formula	symmetry	system	method	remark	result	expt.
scandium aluminate (ScAlO$_{3}$)	#161	(11$\bar{2}$0) slab, 5.1 Å thin film	RPBE	doubtful: it includes the strain energy of another functional's geometry	surface formation energy 1.06 J m⁻²	-
Hf$_{2}$Ti$_{3}$CN$_{4}$	#160	neutral N-on-C antisite, simulation box of 40 atoms	PBEsol	-	electronic DOS in a window of about ±0.4 eV centered on the Fermi energy 0.337 states/eV per atom	-
Al2PAs	P-4m2	Ge substituting for P, 1 in 8	PBEsol	-	ΔE$_{sub}$ 2.18 eV	-
BaCaZr$_{2}$O$_{6}$	#225	-	rigid-ion Morse (force field)	-	elastic-constant Debye temperature T$_{D}$ 599.9 K	-
Ti2N2S	Cmc21	-	r2SCAN	-	m$_{e}$* 0.96 m₀	-
vacancy-ordered double perovskite Rb2WCl6	Fm-3m	neutral Rb vacancy, 36-atom cell, from the pure elements	PBEsol	-	defect formation energy 2.76 eV	-
Be$_{2}$Zn$_{3}$S$_{2}$Te$_{3}$	#8	-	PBE	-	m$_{e}$* 0.17 m₀	-
InGaN$_{2}$	#166	(010) slab, 9.5 Å thin film	LDA	-	calculated band gap 0.00 eV	In0.5Ga0.5N (alloy, wurtzite, P63mc): band gap 1.75 eV (film, 295 K, optical absorption)
Mo$_{3}$CrN$_{4}$	#187	neutral Mo vacancy (site 1 of 2), 32-atom cell, μ$_{i}$ = μ$_{i}$(pure element)	PBE	doubtful: it includes the strain energy of another functional's geometry	defect formation energy 0.89 eV	-
Zr$_{2}$Sn$_{2}$Se$_{5}$S$_{3}$	-	2D sheet	RPBE	doubtful: it includes the strain energy of another functional's geometry	mixing energy relative to isostructural ZrSnS$_{4}$ and ZrSnSe$_{4}$ sheets -3.520 meV/atom	-
SnSi5C2	Cm	(010) surface, 3.6 Å film	r2SCAN	-	calculated band gap 1.03 eV	-
GaAlBi2	P3m1	-	optB88-vdW	doubtful	electronic DOS in a window of about ±0.2 eV centered on the Fermi energy 0.041 states/eV per atom	-
2H-aluminum nitride	-	(11$\bar{2}$0) slab, 7.8 Å thin film	PBE	-	electron affinity 2.95 eV	AlN (wurtzite, P63mc): electron affinity 1.9 eV (298 K)
NbWSn2S8	Cm	sheet, 2 layers	PBE+D3(BJ)	-	mean nearest-neighbour distance 2.450 Å; thickness between the outermost atoms 9.091 Å; mean interlayer distance 5.783 Å	-
W3MoTe8	Pm	-	PBE+D3(BJ)	-	lattice constant a 6.275 Å; b 3.480 Å; lattice constant c 13.40 Å; conventional unit-cell parameter β 90.29 °	-
PbSiGe2	P3m1	neutral Pb vacancy (next to 3 Ge and 1 Si), 32-atom cell	PBEsol	-	average outward displacement of the defect's nearest neighbors -0.675 Å; largest host-atom relaxation distance 0.837 Å	-
GeSnO4	Cmmm	(100) surface, 6.5 Å film	PBE	-	mean nearest-neighbour distance 1.911 Å; extent of the slab's atomic coordinates along the surface normal 6.366 Å; shortest interatomic contact 1.795 Å	-
Cd$_{2}$Hg$_{2}$Mg$_{3}$ZnSe$_{8}$	#8	-	PBE	-	m$_{h}$* (harmonic average over directions) 0.229 m₀; ΔH$_{mix}$ relative to CdHgZn$_{2}$Se$_{4}$ (Pmm2) and CdHgMg$_{2}$Se$_{4}$ (Pmm2) 1.304 meV/atom	-
GeSSe	#156	2D sheet, 1L	LDA	doubtful	IP 5.74 eV	-
Mg2Sn3O8	P63mc	neutral Mg vacancy (4-fold site), 26-atom cell	r2SCAN	-	average outward displacement of the defect's nearest neighbors 0.181 Å; largest host-atom relaxation distance 0.210 Å	-
WP	P-6m2	(11-20) surface, 11.2 Å film	revPBE	doubtful: it includes the strain energy of another functional's geometry	surface formation energy 2.25 J m⁻²	-
InGa$_{5}$Te$_{5}$Se	-	2D sheet	PBE	doubtful	IP 5.27 eV	-
clinopyroxene magnesium metagermanate	-	(001) slab, 7.7 Å thin film	PBE+D3(BJ)	-	electron affinity 4.86 eV	-
GeSi$_{2}$N$_{4}$	#11	(010) slab, 4.4 Å thin film	revPBE	-	IP 5.78 eV	-